Simulation summary

Calculations on Mg2TaO3 (P-3m1, No. 164) with rSCAN yield a density of states within about 0.2 eV of the Fermi level of 0.141 states/eV per atom.
Calculations on Sr4PbTe5 (I4/mmm, No. 139) with TASK yield a hole mass (harmonic mean over directions) of 0.271 m_e.
With rev-vdW-DF2, we obtain for C8H19AlCl2N2 (P21, No. 4) a theoretical band gap of 3.90 eV.
With LAK, we obtain for AuCu2Li (I-4m2, No. 119) ((110) biaxial strain, ε = +2.4%) a density of states within about 0.2 eV of the Fermi level of 0.251 states/eV per atom and a mean Fermi velocity of 10.38 10⁵ m/s.
With DFT (PBEsol), we obtain for ScCr2AlO6 (R3, No. 146) an elastic constant C44 of 125.2 GPa, a largest spin moment on one atom of 2.801 μB, a magnetocrystalline anisotropy (positive for an easy axis) of 0.000 meV/atom, a magnetocrystalline anisotropy per volume (positive for an easy axis) of 0.007 MJ/m³, an orbital moment of the most magnetic element of -0.029 μB and a Poisson's ratio (Hill average) of 0.295.
Calculations on Na2ZrSeO6 (R-3, No. 148) ((0001) biaxial strain, ε = +2%) with r2SCAN meta-GGA yield an energy relative to the unstrained cell of 8.195 meV/atom and a mean in-plane stress, positive in tension of 6.022 GPa.
With r2SCAN meta-GGA, we obtain for In8C4S2TeSe (Imm2, No. 44) a formation energy of 0.36 eV/atom.
With r2SCAN meta-GGA, we obtain for Cd2HgZnTe4 (Cm, No. 8) a volume of 33.5 Å³/atom.
With M06-SX, we obtain for PtNi3O6 (R3) (remark: not the ground state) a largest spin moment on one atom of 1.722 μB.
Calculations on C10H6O6 (C2/c, No. 15) (3 GPa) with DFT-LDA yield a hole mass (harmonic mean over directions) of 2.025 m_e.
Calculations on RbCuC2 (P42/mmc, No. 131) with HSE06 hybrid DFT (remark: doubtful: two programs disagree under PBEsol) yield a lattice constant c of 8.509 Å. Experimentally, it has a = 4.926, c = 8.285 Å (diffraction).
Calculations on In4Co (Ibam, No. 72) with DFT (PBEsol) (remark: doubtful) yield a density of states within about 0.2 eV of the Fermi level of 0.479 states/eV per atom.